First-principles data

r2SCAN run on HfGe [No. 63] finished: average volume per atom = 18.1 Å3/atom
r2SCAN run on Ni2Po [P-3m1] finished: net magnetization = 0.02 μ_B/atom
r2SCAN run on CrGaO3 [No. 12] finished: compression modulus = 183 GPa
r2SCAN+rVV10 run on ReBiO5 [No. 2] finished: rigidity modulus = 17 GPa, Young's modulus (Y) = 44 GPa
r2SCAN run on Ba2Sr4Y3W6N18 [Immm] finished: net magnetization = 0.00 μ_B/atom
r2SCAN run on SnHf2O6 [No. 60] finished: compression modulus = 194 GPa
a search for hops corrected in HSE06 (with a learned potential, which alone relaxed some or all structures) run on Al3VO6 [R3], ion: Cu, by: interstitial, directions: 1 finished: HSE06 diffusion barrier for interstitial copper along the most favourable path = 2.43 eV
HSEsol run on Ba16CuAl6TaSb8S40 [Cm] finished: formation energy from the elements = -1.53 eV per atom
r2SCAN run on PdZn2O4 [No. 91] finished: average volume per atom = 11.0 Å3/atom
r2SCAN run on TiCo2La2Sr4O11 [No. 71] finished: largest local moment = 2.26 μB, saturation magnetization = 0.00 T, magnetic energy difference ΔE = E_other − EFM (lowest-energy other order) = -57 meV per magnetic atom
r2SCAN run on Mg2Li2O3(0001) surface [No. 166] finished: VBM depth below vacuum = 3.52 eV
HSE06 run on La5NaSi12O2N20 [No. 75] finished: average volume per atom = 12.4 Å3/atom
DD-r2SCANH with spin-orbit coupling run on BeGeTeO6 [No. 102] finished: theoretical E_gap = 4.78 eV
r2SCAN run on MgKP [No. 129] finished: average volume per atom = 24.9 Å3/atom
r2SCAN run on PbCdMo4B4 [No. 121] finished: net magnetization = 0.00 μ_B/atom
r2SCAN run on PdAsSe [P213] finished: average volume per atom = 19.3 Å3/atom; vs experiment: volume = 18.87 Å³/atom (diffraction)